DFT results

[hybrid DFT (HSE06)] D03 Ta3W (space group Fm-3m): density of states within about 0.2 eV of the Fermi level = 0.863 states/eV per atom, mean Fermi velocity = 7.213 10⁵ m/s
[DFT (r2SCAN)] Li2GaScO4 (space group P2/m, monoclinic): volume = 9.5 Å³/atom
[PET-OMAD-S (machine-learned potential)] Sc6PtAl2 (space group P-62m, hexagonal): elastic constant C44 = 45.68 GPa, Poisson's ratio (Hill average) = 0.276, longitudinal speed of sound in a polycrystal = 5.016 km/s, transverse speed of sound in a polycrystal = 2.789 km/s, elastic Debye temperature = 335.3 K
[DFT-PBEsol] Mg4GeSe5 (space group I4/m, tetragonal), +1.5% biaxial strain in the (001) plane: energy relative to the unstrained cell = 4.153 meV/atom, mean in-plane stress, positive in tension = 2.075 GPa
[vdW-DF3-opt1] SrSeS (space group Cmcm, orthorhombic): hole mass (harmonic mean over directions) = 0.530 m_e
[DFT-PBEsol] Ni3Pd (space group Pm-3m, cubic), on the lattice of Ni3Fe: density of states within about 0.2 eV of the Fermi level = 1.496 states/eV per atom, mean Fermi velocity = 2.789 10⁵ m/s, spin polarisation near the Fermi level = -73.14 %, largest spin moment on one atom = 0.706 μB
[PET-OMat-S+D3(BJ) (machine-learned potential)] CsRbCd2As2 (space group P-3m1, trigonal): bulk modulus = 26 GPa
[DFT (LDA)] SrCdSbH (space group P3m1): volume = 22.0 Å³/atom
[rVV10] CaMnBr5Cl (space group P1, triclinic): bulk modulus = 15 GPa
[DFT-PBEsol] KScS2 (space group R-3m, rhombohedral): lowest optical phonon at the zone centre (negative if imaginary) = 117.6 cm⁻¹, mean electronic relative permittivity = 5.836, long-wavelength refractive index (mean over directions) = 2.416, birefringence (extraordinary less ordinary index) = -0.435
[SOGGA11] CaAlAsO (space group P63mc, hexagonal): lowest optical phonon at the zone centre (negative if imaginary) = 75.03 cm⁻¹
[DFT-PBEsol] delafossite CuGaO2 (space group R-3m): volume = 10.9 Å³/atom [experiment: volume = 11.32 Å³/atom (diffraction)]
[hybrid DFT (HSE06)] LiMg2NTe (space group P4/mmm, tetragonal): calculated band gap = 1.81 eV
[TPSS] Ti2MoRuN2 (space group Imm2, orthorhombic): density of states within about 0.4 eV of the Fermi level = 0.615 states/eV per atom
[RPA@r2SCAN] NbIrPb (space group F-43m, cubic): formation energy = -0.23 eV/atom
[PET-OMAD-S (machine-learned potential)] AlGaPN (space group I-4m2): volume = 12.9 Å³/atom